DFT results

- GeScInSe4 [I-4m2]: MACE-MPA-0 (machine-learned potential) (remark: without LO-TO splitting) ω$_{max}$(Γ) 233 1/cm
- YMo$_4$N$_5$ [P4/mmm, tetragonal]: PET-OMAD-S (machine-learned potential) elastic tensor component C$_{44}$ 14.31 GPa, polycrystalline Poisson's ratio ν (Hill average) 0.405
- BaGeSi [R3m, rhombohedral]: PET-OMAD-S (machine-learned potential) volume 27 Å3/atom
- NbO$_2$ [C2/m, monoclinic]: WC electronic DOS in a window of about ±0.4 eV centered on the Fermi energy 0.326 states/eV per atom
- Mg2GeSe6S, sheet: DFT (PBE) conduction band minimum below the vacuum level 4.6 eV
- TiTaO$_4$ [Cmmm, orthorhombic], -3% strain applied along the [010] axis: DFT (PBE) volume 11 Å3/atom
- Fe [Fm$\bar{3}$m, cubic]: AM05 bulk modulus B$_0$ 316 GPa [experiment: Fe (α, Im-3m): bulk modulus 170 GPa]
- LaAlTa$_2$S$_8$ [Cm, monoclinic], (001) plane strained biaxially by -3%, remaining dimensions unchanged: HSE06@PBE calculated energy gap 1.7 eV
- Na$_2$H$_2$OS [Pm, monoclinic]: DFT-LDA enthalpy of formation -1.1 eV per atom
- AgAlTe$_2$ [R3m, rhombohedral]: DFT (r2SCAN) calculated energy gap 0.0 eV [experiment: AgAlTe2 (I-42d): band gap 2.27 eV (300 K, room-temperature measurement quoted from Tell et al.)]
- rutile SnO$_2$ [P4$_2$/mnm, tetragonal]: LAK lowest zone-center optical phonon frequency (negative if imaginary) 128.4 1/cm
- TiMoN2 [Cc], -1.5% biaxial strain in the (100) plane: DFT (r2SCAN) electronic DOS in a window of about ±0.4 eV centered on the Fermi energy 0.398 states/eV per atom, strain energy E$_s$ 8.003 meV atom⁻¹, average in-plane normal stress (+ tensile, − compressive) -8.286 GPa
- WMoS2Se2, sheet, +3.2% biaxial strain in its plane: r2SCAN+rVV10 strain energy E$_s$ 30.56 meV atom⁻¹, mean in-plane stress (σ$_{xx}$ + σ$_{yy}$)/2 (negative in compression) 4.753 N/m
- ScPb$_2$SbO$_6$ [P4/mmm, tetragonal], 8 GPa: DFT (r2SCAN) calculated energy gap 2.7 eV
- Cu2WS4, sheet: hybrid DFT (HSE06) calculated minimum direct energy gap 2.966 eV
- sphalerite ZnSe: PBE+D3(BJ) bulk modulus B$_0$ 63 GPa [experiment: bulk modulus 59.5 GPa]
- ordered Y$_3$Sc$_{0.5}$In$_{0.5}$N$_4$ [P2/m, monoclinic]: DFT (PBEsol) lattice parameter a 5.885 Å, b 3.390 Å, c-axis lattice parameter 11.14 Å, ρ 6.106 g/cc, average distance from each atom to its closest neighbor 2.371 Å, β (conventional cell) 99.83 degrees
- TaVNbCN2 [Amm2], +1.5% biaxial strain in the (010) plane: DFT (PBEsol) electronic DOS in a window of about ±0.4 eV centered on the Fermi energy 0.297 states/eV per atom, strain energy E$_s$ 8.326 meV atom⁻¹, average in-plane normal stress (+ tensile, − compressive) 8.378 GPa
- fluorite-type SiO$_2$ [Fm$\bar{3}$m, cubic]: RPBE (remark: doubtful: it includes the strain energy of another functional's geometry) energy relative to anatase 1033 meV atom⁻¹
- LaZn [Pm$\bar{3}$m, cubic]: DFT (PBEsol) bulk modulus B$_0$ 53 GPa
- Ru$_4$PdNi$_3$Si$_4$ [Pm, monoclinic], -1% strain applied along the [010] axis: DFT (r2SCAN) maximum first-shell Ru–neighbour separation r$_{max}$ 2.952 Å, ⟨ε$_⊥$⟩ 0.406 %
- ordered Ba$_{0.5}$Sr$_{0.5}$TiO$_3$ [Amm2, orthorhombic], biaxially strained by -1% in the (010) plane: rev-vdW-DF2 m$_h$* (harmonic average over directions) 1.140 mₑ
- InGaAs2 [P3m1], +1.5% biaxial strain in the (11-20) plane: DFT (PBEsol) (remark: without LO-TO splitting) ω$_{max}$(Γ) 235 1/cm
- Hf$_2$Mn$_3$Ni [P6$_3$/mmc, hexagonal]: DFT (PBE) volume 14 Å3/atom
- HgTiNSb [P3m1, trigonal]: DFT (PBE) (remark: doubtful) lattice parameter a 4.322 Å, c-axis lattice parameter 6.004 Å
- MnHg$_2$S$_3$ [I$\bar{4}$m2, tetragonal]: hybrid DFT (HSE06) (remark: doubtful: the step to a band edge, which was taken from another method's bands, may not hold here) calculated energy gap 1.3 eV
- TiTaC$_2$ [Pmmn, orthorhombic], +2.4% strain applied along the [100] axis: WC calculated energy gap 0.0 eV
- NaCl [P6$_3$mc, hexagonal], at the lattice parameters of AgCl: DFT (PBEsol) calculated minimum direct energy gap 5.143 eV [experiment: unstrained NaCl (Fm-3m): band gap 8.72 eV (from Wannier series limit, n=1 and 2 lines, optical exciton series)]
- ordered Si$_{0.5}$Ge$_{0.5}$ [P6$_3$/mmc, hexagonal]: DFT-LDA electronic DOS in a window of about ±0.2 eV centered on the Fermi energy 0.355 states/eV per atom, average Fermi velocity 11.28 10⁵ m/s, isotropic shear modulus μ (Hill approximation) 32.09 GPa, Hill-averaged Young's modulus 85.45 GPa, energy relative to the P3m1 phase 333.0 meV atom⁻¹, polycrystalline Poisson's ratio ν (Hill average) 0.332
- GeCSe$_4$ [C2, monoclinic]: DFT (PBE) volume 27 Å3/atom
- SrTiO3 [R3m]: DFT (PBEsol) m$_e$* 0.61 mₑ [experiment: SrTiO3 (Pm-3m): electron mass 1.5 mₑ (a cyclotron mass, at a low temperature, by quantum oscillations, on electron-doped single crystals)]
- SnSe$_2$, isolated sheet: DFT-LDA mean in-plane stiffness (2D Young's modulus) 67.19 N/m